Calculated properties

ordered CdCuAs0.75P0.25 (space group #107), on the lattice of Mg4Cu4As3P | LDA | average DOS within approximately ±0.4 eV of the Fermi level: 0.263 states/eV per atom
BaCuAs2 (space group #63) | PET-MAD-S 1.6 (machine-learned potential) | mean atomic volume: 23 Å3/atom
baddeleyite titanium(IV) oxide | LDA | calculated Eg^dir: 2.312 eV [lab value: TiO2 (anatase, I41/amd): smallest direct gap 3.98 eV (experiment quoted from earlier work)]
YTiC (space group #129), on the lattice of YTiO | r2SCAN (remark: without LO-TO splitting) | highest phonon wavenumber at q = 0 (without LO–TO splitting): 758 cm-1
SrNbNO2 (space group #99) | MACE-MPA-0 (machine-learned potential) (remark: doubtful: it relaxed to a cell whose proportions differ from the given one's by over 8%) | mean atomic volume: 14 Å3/atom
CsAlS2 (space group C2/c) | PBEsol | calculated energy band gap: 3.5 eV
Zr2InC (space group #160) | r2SCAN | average DOS within approximately ±0.2 eV of the Fermi level: 0.255 states/eV per atom | Fermi-surface average of vF: 5.922 10⁵ m/s | orientationally averaged unscreened plasma frequency: 3.748 eV | in-plane Drude plasma frequency: 4.466 eV | Drude ħω_p (c-axis component): 1.500 eV | direction-averaged ρλ: 23.17 10⁻¹⁶ Ω m²
ordered In0.5Al0.5As0.5Sb0.5 (space group #25), +2.4% uniaxial strain along [010] | BEEF-vdW | energy difference ΔE with respect to the unstrained lattice: 3.619 meV/atom | stress along the uniaxial loading direction (positive for tension): 1.586 GPa
Ba2GdSbO6 (space group #225) | MACE-MPA-0 (machine-learned potential) (remark: without LO-TO splitting) | highest phonon wavenumber at q = 0 (without LO–TO splitting): 713 cm-1
double perovskite Ba2ScNbO6 | HSE06 | calculated Eg^dir: 4.296 eV
Ta2Au2In (space group #139) | r2SCAN+SOC (remark: doubtful: it includes the strain energy of another functional's geometry) | formation energy from the elements: 0.0 eV atom⁻¹
Ba4Hf3O10 (space group I4/mmm), +2.25% shear strain between [100] and [001] | r2SCAN (remark: without LO-TO splitting) | highest phonon wavenumber at q = 0 (without LO–TO splitting): 709 cm-1
Rh2Al3 (space group #164) | MVS | average DOS within approximately ±0.2 eV of the Fermi level: 0.555 states/eV per atom
r-BN (space group R3m), -1% biaxial strain in the (0001) plane | r2SCAN+rVV10 | energy difference ΔE with respect to the unstrained lattice: 6.625 meV/atom | mean in-plane stress σ∥ (positive = tensile): -11.98 GPa
1T-tantalum(IV) telluride (space group #164) | r2SCAN | average DOS within approximately ±0.4 eV of the Fermi level: 0.531 states/eV per atom
ordered Hg0.25Cd0.75O (space group #47), on the lattice of MnCd3O4 | PBEsol | maximum zone-centre vibrational frequency of the computational cell: 453.7 cm-1
PtPdSi (space group #216) | LAK | formation energy from the elements: -0.7 eV atom⁻¹
Ca4AuCu (space group #97) | r2SCAN | average DOS within approximately ±0.2 eV of the Fermi level: 0.672 states/eV per atom
MgBe2P2 (space group #164) | MS2 | calculated Eg^dir: 3.163 eV
Nb2O5 (diniobium pentoxide) (space group #59) | r2SCAN (remark: doubtful: two programs disagree under PBEsol) | mean nearest-neighbor separation: 1.855 Å
NaHf2N3 (space group #164) | r2SCAN | mean atomic volume: 13 Å3/atom
211 MAX phase Ta2AlC | r2SCAN (remark: without LO-TO splitting) | highest phonon wavenumber at q = 0 (without LO–TO splitting): 667 cm-1
wolframite indium orthotantalate, +4.5% shear strain between [100] and [010] | r2SCAN | lowest zone-center optical phonon frequency (negative if imaginary): 107.3 cm-1 | average electronic part of the relative permittivity: 4.481 | isotropically averaged refractive index n(λ → ∞): 2.117
TiSn (space group #194) | AM05 | mean atomic volume: 21 Å3/atom
HfTiSnS6 (space group #146) | vdW-DF2 | formation energy from the elements: -1.3 eV atom⁻¹
LiYTe2 (space group #166) | r2SCAN-L | CBM effective mass: 0.43 m_0
SiCO4 (space group P1) | LDA | calculated energy band gap: 6.3 eV
BaTaBiO6 (space group P312) | r2SCAN (remark: without LO-TO splitting) | highest phonon wavenumber at q = 0 (without LO–TO splitting): 709 cm-1
HfGaAl2 (space group #139) | PBEsol | direction-averaged ρλ: 15.11 10⁻¹⁶ Ω m² | ρ0λ within the basal plane: 14.36 10⁻¹⁶ Ω m² | ρλ figure of merit for c-axis transport: 16.86 10⁻¹⁶ Ω m² | Poisson's ratio (Hill): 0.202 | polycrystalline longitudinal elastic wave velocity vl: 5.520 km/s | polycrystalline shear wave velocity: 3.374 km/s
V4GaGeC2 (space group P-6m2) | PBEsol (remark: without LO-TO splitting) | highest phonon wavenumber at q = 0 (without LO–TO splitting): 711 cm-1
AgCuHgSnTe4 (space group #82), at 8 GPa | LDA | mean atomic volume: 27 Å3/atom
ScAgO2 (space group #194), at 16 GPa | PBEsol | mean atomic volume: 12 Å3/atom